Measurements on LiInTe2 (I-42d) find a = 6.419, c = 12.486 Å (tetragonal). At the vdW-DF3-opt2 level, chalcopyrite LiInTe2 in I-42d shows an a-axis length of 6.467 Å and a c-axis lattice parameter of 12.698 Å.

In the lab, BaC2 (I4/mmm) shows a = 4.41 Å (tI6). According to revPBE+D3, tetragonal barium carbide has an a-axis length of 4.371 Å and a c-axis lattice parameter of 7.209 Å.

As measured, Dy2O3 (Ia-3) has a = 10.63 Å (D5_3 (bixbyite type)). At the BLYP level, bixbyite dysprosium oxide shows an a-axis length of 10.778 Å.

When HfRh3 (Pm-3m) is measured, a = 3.911 Å (Cu3Au type). According to r2SCAN0, Cu3Au-type HfRh$_3$ has an a-axis length of 3.889 Å.

In experiments on CrF2 (P21/c), a = 3.513, b = 4.713, c = 5.565 Å (293 K, powder XRD, on the paper's own axes). According to optB88-vdW, chromium(II) fluoride in P2$_1$/c has an a-axis length of 3.631 Å, a b lattice parameter of 4.645 Å, a c-axis lattice parameter of 5.506 Å and a β of 121.29 deg.

When Mn2Sb (P4/nmm) is measured, a = 4.077, c = 6.545 Å (295 K, powder X-ray diffraction). According to r2SCAN+D3, tetragonal dimanganese antimonide in P4/nmm (remark: D3 may have made this false) has an a-axis length of 4.173 Å and a c-axis lattice parameter of 6.558 Å.

Experiment gives LiClO4 (Pnma) a = 8.657, b = 6.913, c = 4.832 Å (diffraction, on the paper's own axes). At the AM05 level, lithium perchlorate in Pnma shows an a-axis length of 8.730 Å, a b lattice parameter of 7.050 Å and a c-axis lattice parameter of 4.952 Å.

In experiments on CoPdO2 (R-3m), a = 2.83, c = 17.73 Å (3R delafossite, 300 K). At the MS2 level, delafossite palladium cobaltate in R$\bar{3}$m shows an a-axis length of 2.825 Å and a c-axis lattice parameter of 17.733 Å.

When PbPd3 (Pm-3m) is measured, a = 4.022 Å (ordered Cu3Au type). At the HSE06+D3 level, zvyagintsevite (PbPd$_3$) shows an a-axis length of 3.990 Å.

Measurements on Cu2CdGeS4 (Pmn21) find a = 7.702, b = 6.549, c = 6.293 Å (orthorhombic wurtzite-like, diffraction, on the paper's own axes). At the B3LYP level, wurtzite-stannite Cu2CdGeS4 in Pmn21 shows an a-axis length of 7.856 Å, a b lattice parameter of 6.715 Å and a c-axis lattice parameter of 6.427 Å.

Experiment gives YRh2 (Fd-3m) a = 7.459 Å (C15 Cu2Mg type). According to r2SCAN+rVV10, YRh2 in Fd-3m has an a-axis length of 7.472 Å.

As measured, PbF2 (Fm-3m) has a = 5.954 Å (fluorite or antifluorite type). According to SCAN, beta-lead fluoride has an a-axis length of 5.906 Å.

At the r2SCAN+D4 level, H4B2O4 in P21/c shows an a-axis length of 7.205 Å, a b lattice parameter of 7.623 Å, a c-axis lattice parameter of 6.883 Å and a β of 114.53 deg.

In the lab, CsNO3 (P31) shows a = 10.95, c = 7.716 Å (II (trigonal), 298 K). According to rev-vdW-DF2, CsNO3 in P31 has an a-axis length of 10.836 Å and a c-axis lattice parameter of 7.685 Å.

Measurements on AgAlS2 (I-42d) find a = 5.707, c = 10.28 Å (chalcopyrite, 298 K). According to DFT (PBEsol), chalcopyrite silver aluminum sulfide in I$\bar{4}$2d has an a-axis length of 5.627 Å and a c-axis lattice parameter of 10.451 Å.

At the r2SCAN0 level, CdEuGeS$_4$ in Ama2 shows an a-axis length of 10.331 Å, a b lattice parameter of 10.232 Å and a c-axis lattice parameter of 6.450 Å.

Measurements on Cs2HfF6 (P-3m1) find a = 6.39, c = 5 Å (hexagonal, powder, X-ray diffraction card). At the revPBE+D3 level, Cs2HfF6 in P-3m1 shows an a-axis length of 6.542 Å and a c-axis lattice parameter of 5.180 Å.

In experiments on YbTe (Fm-3m), a = 6.35 Å (powder X-ray diffraction). According to optB88-vdW, NaCl-type ytterbium telluride has an a-axis length of 6.274 Å.

According to r2SCAN+rVV10, AsS$_2$Tl in P2$_1$/c has an a-axis length of 6.097 Å, a b lattice parameter of 11.360 Å, a c-axis lattice parameter of 12.300 Å and a β of 104.65 deg.

As measured, YAsO4 (I41/amd) has a = 7.039, c = 6.272 Å (chernovite, single crystal). According to PBE+D3, zircon-type yttrium arsenate has an a-axis length of 7.083 Å and a c-axis lattice parameter of 6.325 Å.

According to rev-vdW-DF2, strontium hydroxide in Pnma has an a-axis length of 9.863 Å, a b lattice parameter of 3.909 Å and a c-axis lattice parameter of 6.027 Å.

As measured, Zn3P2 (P42/nmc) has a = 8.113, c = 11.473 Å (tetragonal). According to vdW-DF3-opt2, tetragonal zinc phosphide has an a-axis length of 8.069 Å and a c-axis lattice parameter of 11.352 Å.

Measurements on SmS (Fm-3m) find a = 5.97 Å. According to DFT (PBE), rock-salt samarium monosulfide in Fm$\bar{3}$m (explicit 4f valence electrons) has an a-axis length of 5.812 Å.

In experiments on Ge3Ru2 (P-4c2), a = 5.67, c = 9.184 Å (diffraction). According to r2SCAN+D4, Ge$_3$Ru$_2$ in P$\bar{4}$c2 has an a-axis length of 5.722 Å and a c-axis lattice parameter of 9.247 Å.

Measurements on BaCuFSe (P4/nmm) find a = 4.239, c = 9.122 Å. According to r2SCAN+rVV10, BaCuFSe in P4/nmm has an a-axis length of 4.200 Å and a c-axis lattice parameter of 9.093 Å.

According to r2SCAN meta-GGA, CaCuO$_7$P$_2$ in P2$_1$/c has an a-axis length of 5.233 Å, a b lattice parameter of 8.035 Å, a c-axis lattice parameter of 13.256 Å and a β of 111.72 deg.

When Cs2HgS8Sn3 (P212121) is measured, a = 7.667, b = 12.341, c = 17.901 Å (293 K, diffraction, on the paper's own axes). At the PBE+D3 level, Cs$_2$HgS$_8$Sn$_3$ in P2$_1$2$_1$2$_1$ shows an a-axis length of 7.692 Å, a b lattice parameter of 12.224 Å and a c-axis lattice parameter of 17.990 Å.

Experimentally, UB2 (P6/mmm) has a = 3.131, c = 3.987 Å (AlB2 type). According to BLYP, AlB2-type uranium diboride has an a-axis length of 3.124 Å and a c-axis lattice parameter of 4.123 Å.

As measured, SrSiO3 (C2/c) has a = 12.305, b = 7.129, c = 10.861 Å (single crystal, single-crystal diffraction, on the paper's own axes). At the r2SCAN meta-GGA level, α-strontium metasilicate shows an a-axis length of 12.327 Å, a b lattice parameter of 7.142 Å, a c-axis lattice parameter of 10.883 Å and a β of 111.60 deg.

In the lab, CoPt3 (Pm-3m) shows a = 3.831 Å (ordered Cu3Au type). According to OFR2, CoPt3 in Pm-3m has an a-axis length of 3.848 Å.

As measured, SrF2 (Fm-3m) has a = 5.8 Å (300 K). According to r2SCAN+rVV10, fluorite-type strontium fluoride has an a-axis length of 5.765 Å.

Experimentally, Cu2SnS3 (Cc) has a = 6.66, b = 11.54, c = 6.66 Å (powder, XRD, on the paper's own axes). At the DFT (PBE) level, mohite (dicopper tin trisulfide) shows an a-axis length of 6.708 Å, a b lattice parameter of 11.618 Å, a c-axis lattice parameter of 6.737 Å and a β of 109.70 deg.